Simulation summary

Crystal, Space group, System, Functional, Theoretical lowest direct bandgap [eV], experiment
SeO3, Pnna, -, DFT-HSE06, 2.813, -
beta-cristobalite SiO2, I-42d, sheared by +4.5% between the [110] and [001] axes, DFT-PBEsol, 5.774, "unstrained SiO2 (P42/mnm): optical gap = 8.75 eV (single crystal, 290 K, optical absorption threshold)"